Computed values

HfTiSi (Cmcm), (001) surface, 10.7 Å film / DFT-LDA (remark: doubtful: it includes the strain energy of another functional's geometry) / specific surface energy: 1.7 J m-2
Sn4Ge3 (C2/m), (001) surface, 18.4 Å film / DFT (PBE) / electron work function: 4.1 eV
tetragonal Sc3In2N5 (110) surface (I4/mmm), 4.5 Å thick film / DFT (PBEsol) / calculated lowest direct bandgap: 1.156 eV
CoNiRu (Imm2), (010) surface, 8.8 Å film / DFT-LDA (remark: doubtful: it includes the strain energy of another functional's geometry) / specific surface energy: 3.6 J m-2
monoclinic Ge3Si3N8 (Pm), neutral nitrogen-site vacancy (VN) (site 6 of 8), 28-atom simulation cell, with respect to the elemental phases / DFT (PBEsol) (remark: doubtful) / formation energy E_f: 4.5 eV
orthorhombic BeBr2 (Ibam), neutral beryllium-site vacancy (VBe), 30-atom simulation cell / r2SCAN+D3(BJ) / net spin magnetization integrated over the cell: 2 μB / largest atomic spin magnetic moment: 0.427 μB
monoclinic In2Ga2P3Bi (010) surface (Cm), 6.1 Å thick film / DFT-LDA (remark: doubtful: it includes the strain energy of another functional's geometry) / specific surface energy: 0.7 J m-2
In4Te2SeS, sheet / DFT (PBE) / cell length a: 4.202 Å / b-axis length: 7.233 Å / mean distance to the closest neighbouring atom: 2.688 Å / height difference Δz between the highest and lowest atoms: 5.753 Å / mean interatomic distance between indium and its 4 nearest neighbouring atoms: 2.770 Å
trigonal SnGe2SSe2 (P3m1) / WC (remark: doubtful: it includes the strain energy of another functional's geometry) / formation energy: -0.3 eV atom⁻¹
NaTa2O6 (Fd-3m) / r2SCAN meta-GGA / DOS near E_F (about ±0.4 eV): 0.536 states/eV per atom
monoclinic GaAl5AsP5 (Cm) / DFT-LDA / DOS near E_F (about ±0.4 eV): 0.241 states/eV per atom
rhombohedral InAlN2 (R3m), lead-for-aluminum substitution (PbAl), 1 in every 7 substituted / r2SCAN+D3(BJ) (remark: doubtful: it includes the strain energy of another functional's geometry) / substitutional energy: 4.5 eV
SnS2, neutral tin-on-sulfur antisite (SnS) in a sheet, 36-atom simulation cell / DFT (PBEsol) (remark: doubtful) / VBM depth below vacuum: 5.5 eV
HfO2 (P42/nmc), (100) surface, 9.0 Å film / HSE06@PBE / calculated band gap: 4.7 eV [observed: bulk HfO2 (monoclinic, P21/c): band gap 6.0 eV (approximate)]
orthorhombic Fe3CoPtNi (010) surface (Amm2), 7.4 Å thick film / DFT (PBE) / DOS near E_F (about ±0.2 eV): 1.079 states/eV per atom / spin polarization around the Fermi energy: -67.04 % / largest atomic spin magnetic moment: 3.011 μB
rhombohedral Mn4Cu (R-3m) / DFT (PBEsol) / DOS near E_F (about ±0.2 eV): 1.070 states/eV per atom
orthorhombic ZrTiSi2 (Pmn21), germanium-for-silicon substitution (GeSi) (next to 2 Si, 4 Ti and 3 Zr), 12.5% Ge-doped / DFT (PBEsol) / cell length a: 3.717 Å / b-axis length: 6.710 Å / c-axis length: 5.151 Å / average bond length at the dopant site (9 nearest neighbors): 2.668 Å / volume change per atom: 0.826 %
InGaO3 (R32), neutral O vacancy (next to 2 Ga and 2 In), 40-atom cell, from the pure elements / DFT (PBEsol) / formation energy E_f: 3.4 eV
MoTe2 (P21/m), sheet, 2 layers / PBE+D3(BJ) / electron work function: 4.4 eV [observed: MoTe2 (1T' (monoclinic), P21/m): work function 4.5 eV (film, UPS)]
trigonal Hf5NbC2N4 (P-3m1), zirconium-for-hafnium substitution (ZrHf) (site 1 of 3), 20% Zr-doped / revPBE / DOS near E_F (about ±0.4 eV): 0.296 states/eV per atom
monoclinic CuGaW2O8 (P2), nitrogen-for-oxygen substitution (NO) (site 4 of 4), 1 in every 16 substituted / DFT (PBEsol) / cell length a: 4.586 Å / b-axis length: 5.667 Å / c-axis length: 4.913 Å / average bond length at the dopant site (3 nearest neighbors): 1.912 Å / volume change per atom: 0.080 %
H2CrO2 (Cmc21), sheet, 2 layers / LDA+U (remark: not the ground state) / largest atomic spin magnetic moment: 3.729 μB
orthorhombic Fe3CoB4 (Amm2), neutral carbon interstitial defect (C_i), 24-atom simulation cell, with respect to the elemental phases / DFT (PBE) (remark: doubtful: it includes the strain energy of another functional's geometry) / formation energy E_f: 3.6 eV
rhombohedral GeSb2STe3 (R3m), sheet, thickness 1 layer / DFT (PBE) (remark: doubtful: it includes the strain energy of another functional's geometry) / formation energy: -0.1 eV atom⁻¹